BP [P-6m2] was studied in WC, where its volume equals 10.3 Å³/atom. Measurements on BP (F-43m) find a volume of 11.77 Å³/atom (diffraction). cuprite-type Ag2O (at 12 GPa) was studied in SevenNet-0 (machine-learned potential), where its volume equals 16.6 Å³/atom. Experiment gives Ag2O (Pn-3m) at ambient pressure a volume of 17.98 Å³/atom (diffraction). cubic BAs ((111) in-plane biaxial strain of +2.4%) was studied in GGA-PBE, where its volume equals 14.6 Å³/atom. Experimentally, unstrained BAs (F-43m) has a volume of 13.63 Å³/atom (diffraction). rhombohedral KNbO3 [R3m] (-2.25% biaxial strain in the (0001) plane) was studied in PET-MAD-S 1.6+D3(BJ) (machine-learned potential), where its volume equals 12.5 Å³/atom. In experiments on unstrained KNbO3 (P4mm), the volume is 12.98 Å³/atom (diffraction).